rVV10 gives C5H8BrIN2OTe in P-1 (remark: doubtful) an electron effective mass m* of 3.93 m0.
PET-OMat-S (machine-learned potential) gives trigonal Co3MoSi5 in #156 a C44 of 80.79 GPa, a Voigt-Reuss-Hill Poisson ratio ν_VRH of 0.289, an aggregate compressional wave velocity V_P of 6.788 km s⁻¹, a speed of sound (shear waves, polycrystal) of 3.695 km s⁻¹ and a Debye temperature derived from elastic moduli of 517.4 K.
PET-OMat-S (machine-learned potential) predicts that trigonal In3Cu2Ni6Pd in #156 (remark: without LO-TO splitting) has an ω_max(Γ) of 249 cm^-1.
rMS-RPBEl gives In2Li2SrP2 in R-3m a ΔE_f of -0.48 eV atom⁻¹.
r2SCAN+D3(BJ) gives SnI2O3S2 in P3121 a ΔE_f of -0.69 eV atom⁻¹.
DFT-HSE06 gives hexagonal WC in #187 (+2.4% uniaxial strain along [1-100]) a calculated band gap of 0.00 eV. Experiment gives unstrained WC (P-6m2) a band gap of 0 eV (a metal, no gap).
DFT-r2SCAN predicts that Nb4ZnC2As in P-6m2 (+1.5% biaxial strain in the (0001) plane, other dimensions held) has a DOS near E_F (about ±0.2 eV) of 0.335 states/eV per atom, a total energy per atom referenced to zero strain of 8.270 meV per atom and a half-trace of the in-plane stress tensor (compression negative) of 6.006 GPa.
DFT-HSE06 gives wurtzite ZnS in P63mc (+2.4% shear strain between [1-100] and [11-20]) a calculated smallest direct gap of 3.304 eV, a reciprocal of the direction-averaged inverse hole effective mass of 0.510 m0, a total energy per atom referenced to zero strain of 1.156 meV per atom and a shearing stress (τ) of 0.802 GPa. Experiment gives unstrained ZnS (2H, P63mc) a band gap of 3.91 eV (2 K, gap at Gamma). Experiment gives unstrained ZnS (P63mc) a hole mass of 1.4 m_e (along c, top).
revTPSS predicts that tetragonal PtScNS in #123 has a 589 nm refractive index of 1.840, a 193 nm refractive index of 1.925 and an extinction coefficient at 193 nm of 1.688.
DFT-r2SCAN predicts that orthorhombic Ge5Si4C in #44 (-0.5% biaxial strain in the (001) plane) has a maximum distance from Ge to its first-shell neighbors of 2.395 Å and a strain perpendicular to the (001) plane of 0.348 %.
HISS gives monoclinic Pt3CoCa2 in #12 a magnetic moment per atom of 0.00 μ_B/atom.
r2SCAN+D3(BJ) gives monoclinic C10H4N2S2 in #14 (+2% biaxial strain in the (010) plane) an electron effective mass m* of 2.48 m0.